Within rev-vdW-DF2, BaPbSn2F8 (C2/m, no. 12) is found to have a volume per atom of 19.0 A^3/atom.
Within rev-vdW-DF2, HfPtS4 (P2/m, no. 10) is found to have a volume per atom of 20.3 A^3/atom.
Within PBE, a neutral Al vacancy (V_{Al}) (next to 6 Al, 2 Ru, 1 Ta and 3 Ti) in Ti2TaRuAl8 (Amm2, no. 38) (36-atom cell, from the pure elements) is found to have an E_f of 1.80 eV.
Within LDA, a (11-20)-oriented surface of NaSnP (P63mc, no. 186) (7.7 Å film) is found to have a calculated band gap E_g of 1.00 eV. In the lab, bulk NaSnP (P63mc) shows an optical gap of 0.95 eV (from a Tauc plot for an indirect gap, at an unstated temperature, by diffuse reflectance).
Within HSE06, a (10-10)-oriented surface of w-BN (P63mc, no. 186) (8.8 Å film) is found to have a VBM depth below vacuum of 7.16 eV.
Within r2SCAN, a (11-20)-oriented surface of CaIn2 (P63/mmc, no. 194) (7.3 Å film) (remark: doubtful) is found to have a density of states within about 0.2 eV of the Fermi energy of 0.511 states/eV per atom.
YScN2 (C2/m, no. 12) was studied in r2SCAN, where its length of lattice vector a equals 17.31 angstrom, its b lattice parameter equals 3.335 angstrom, its lattice constant c equals 5.788 angstrom and its cell angle beta (conventional cell) equals 109.5 deg.
Within PBEsol, the (100) surface of W3Ge2Si4 (Fmm2) (4.6 Å film) is found to have a surface energy per unit area of 2.19 J/m2.